Simulation summary

Al6P5As [R3]; PET-OMAD-S (machine-learned potential); mean atomic volume: 20.8 Å³ per atom
NbMoS3 [P21/m]; PBE; mean atomic volume: 17.3 Å³ per atom
Y2GeI2 [R-3m]; PBE+D3(BJ); mean atomic volume: 31.7 Å³ per atom
Li2AuP [P63/mmc]; PET-OMat-S (machine-learned potential); mean atomic volume: 15.4 Å³ per atom
monoclinic zirconium(IV) oxide [P21/c]; CHGNet 0.3.0 (machine-learned potential); mean atomic volume: 12.3 Å³ per atom [lab value: volume = 11.74 Å³/atom (diffraction)]
ordered Al0.5In0.25Ga0.25Te0.375Se0.625 [Pm]; r2SCAN+D3(BJ); mean atomic volume: 28.3 Å³ per atom
niobium monoarsenide [I41md]; PBEsol; mean atomic volume: 17.1 Å³ per atom [lab value: volume = 17.39 Å³/atom (diffraction)]
Mg2Zn2SiGeS8 [C2/m]; PBEsol; mean atomic volume: 18.9 Å³ per atom
ordered Hg0.25Mg0.625Zn0.125S0.5Se0.5 [Imm2]; PBEsol; mean atomic volume: 24.5 Å³ per atom
vacancy-ordered double perovskite cesium titanium(IV) chloride; PBEsol; mean atomic volume: 29.1 Å³ per atom [lab value: volume = 29.64 Å³/atom (diffraction)]
L12 Ni3Pd; r2SCAN; mean atomic volume: 11.7 Å³ per atom
cadmium monoxide [F-43m]; PBE+D3(BJ); mean atomic volume: 16.7 Å³ per atom [lab value: CdO (Fm-3m): volume = 12.94 Å³/atom (diffraction)]
Ca3Ag3AsP2 [P-62m]; LDA; mean atomic volume: 18.9 Å³ per atom
Mg3SSe2 [P-3m1]; PET-OMat-S+D3(BJ) (machine-learned potential); mean atomic volume: 19.0 Å³ per atom
Ga2Al3PSb4 [R3m]; r2SCAN; mean atomic volume: 27.3 Å³ per atom
Zr [Fm-3m]; MEAM (force field); mean atomic volume: 23.3 Å³ per atom [lab value: Zr (Im-3m): volume = 23.72 Å³/atom (diffraction)]
monoclinic indium orthotantalate; r2SCAN; mean atomic volume: 12.1 Å³ per atom [lab value: volume = 11.98 Å³/atom (diffraction)]
ordered Hf0.5Zr0.5 [P-6m2]; SevenNet-0 (machine-learned potential); mean atomic volume: 23.0 Å³ per atom
ordered SnSe0.5S0.5 [P4/mmm]; WC; mean atomic volume: 24.9 Å³ per atom
Si2CGe [Pmn21]; r2SCAN; mean atomic volume: 15.5 Å³ per atom
LiFeP [P4/nmm]; PBE; mean atomic volume: 13.3 Å³ per atom
ZrTiSi2 [Pmc21]; PBE; mean atomic volume: 16.4 Å³ per atom
Y2Bi2Se3Te3 [Cm]; MACE-MPA-0+D3(BJ) (machine-learned potential); mean atomic volume: 30.7 Å³ per atom
BaSrTiSnO6 [I-4]; rigid-ion Morse (force field) (remark: doubtful); mean atomic volume: 13.1 Å³ per atom
ordered Cd0.5Hg0.5Te0.125S0.375Se0.5 [R3m]; PET-OMAD-S (machine-learned potential); mean atomic volume: 27.8 Å³ per atom
ordered Si0.5Ge0.5O2 [I41md]; rigid-ion Morse (force field); mean atomic volume: 8.9 Å³ per atom
BiSb3Se2Te3S [Cm]; PBE+D4; mean atomic volume: 29.4 Å³ per atom
Ti2MnFe9N3 [P-3m1]; PBEsol; mean atomic volume: 10.1 Å³ per atom
Ti4N4Cl3Br [Fmm2]; PBE+D3(BJ); mean atomic volume: 17.0 Å³ per atom
NaRhO2 [R-3m]; PBE; mean atomic volume: 11.2 Å³ per atom [lab value: volume = 10.75 Å³/atom (diffraction)]
Ni3Cu [I4/mmm]; MEAM (force field); mean atomic volume: 11.1 Å³ per atom
strontium zinc oxysulfide [Cmcm]; LDA; mean atomic volume: 16.6 Å³ per atom